Computed values

Within revPBE, Rh2FeSn (I4/mmm) is found to have a spin moment of Rh of 0.40 μB and a spin moment of Fe of 3.21 μB.
Within GGA-PBE, (NH4)6Sb4(SO4)3F12 (P3, #143) (remark: it relaxed far from the starting structure) is found to have a lattice constant a of 17.645 Å and a lattice constant c of 7.676 Å. As measured, it has a = 17.104, c = 7.543 Å (trigonal, single crystal, 298 K, X-ray diffraction).
Within r²SCAN+rVV10, fct iron platinum is found to have a cohesive energy of 5.86 eV per atom.
Within revPBE, AuGa2 (Fm-3m) is found to have an energy of formation of -0.24 eV/atom.
NaGe3P3 (Pmc21, #26) (r2SCAN-optimized structure) was studied in G0W0@HSE06, where its calculated least direct gap equals 2.42 eV.
ReCl3 (R-3m) was studied in HSE06, corrected for spin-orbit coupling (remark: it relaxed far from the starting structure), where its energy of formation equals -0.74 eV/atom. Experiment gives it a formation enthalpy of -263.6 kJ/mol (hexagonal, 298 K).
Within r²SCAN+D4, scheelite zirconium germanate is found to have a volume of 10.4 Å³/atom. Experiment gives it a volume of 10.41 Å³/atom (diffraction).
Within HSE06 hybrid DFT, cotunnite-type lead bromide is found to have a volume of 41.7 Å³/atom. When it is measured, the volume is 30.34 Å³/atom (diffraction).
Within r²SCAN+D3, alpha-SrSiO3 (C2/c) is found to have an energy of formation of -3.31 eV/atom. As measured, it has a formation enthalpy of -390.4 kcal/mol (298 K).
monoclinic CuMnO2 was studied in PBE+D3, Reuss's bound, as under hydrostatic pressure, where its bulk modulus equals 98 GPa. When it is measured, the bulk modulus is 116 GPa (monoclinic distorted delafossite, powder, synchrotron XRD in diamond anvil cell).
Within B3LYP, Heusler LiPd2Ge (Fm-3m) is found to have an energy of formation of -0.64 eV/atom.
Mo5Ge3 (P63/mcm) was studied in OFR2, where its volume equals 15.0 Å³/atom.
Within SCAN, cubic scandium oxide (Ia-3, #206) is found to have an elastic constant C33 of 291 GPa, an elastic constant C44 of 92.0 GPa and an elastic constant C66 of 92.0 GPa.
BaMn2P2 (I4/mmm, #139) was studied in optB86b-vdW, where its volume equals 18.1 Å³/atom. In the lab, it shows a volume of 21.29 Å³/atom (diffraction).
rhombohedral praseodymium aluminate was studied in HSEsol (remark: 4f levels left out), where its calculated band gap equals 5.47 eV.
LiAl(PO4)(OH) (P-1, #2) was studied in RPBE, where its volume equals 9.6 Å³/atom. Experimentally, it has a volume of 8.90 Å³/atom (diffraction).
Within LAK, A15 Nb3Pb (Pm-3n) is found to have a net moment of 0.11 μB/atom.
Th3Si2 (P4/mbm) was studied in HSEsol, where its lattice constant a equals 7.813 Å and its lattice constant c equals 4.111 Å. When it is measured, a = 7.835, c = 4.154 Å (diffraction).
Within AFQMC, CaC2-type barium carbide (r2SCAN-optimized structure) is found to have a cohesive energy of 5.78 eV per atom.
EuPd2Si2 (I4/mmm, #139) was studied in r²SCANh, where its lattice constant a equals 4.246 Å and its lattice constant c equals 9.900 Å. In the lab, it shows a = 4.242, c = 9.88 Å (295 K, synchrotron powder X-ray diffraction).
Within r²SCAN+D3, zincblende aluminum nitride (remark: without LO-TO splitting) is found to have a top optical phonon of 673 cm-1. As measured, AlN (F-43m) has a highest zone-centre phonon of 646 cm⁻¹ (film, infrared spectroscopic ellipsometry).
Within r2SCAN meta-GGA, epsilon-Cu3Sn (Cmcm) is found to have a lattice constant a of 5.500 Å, a lattice constant b of 47.819 Å and a lattice constant c of 4.265 Å. As measured, Cu3Sn (Cmcm) has a = 5.521, b = 47.781, c = 4.334 Å (293 K, diffraction, on the paper's own axes).
K2EuGeSe5 (P21/c) was studied in BLYP (remark: it relaxed far from the starting structure), where its calculated band gap equals 0.00 eV. Experimentally, it has a band gap of 1.84 eV (monoclinic).
Within B3LYP, rhombohedral cesium germanium chloride (remark: it relaxed far from the starting structure) is found to have a volume of 38.3 Å³/atom.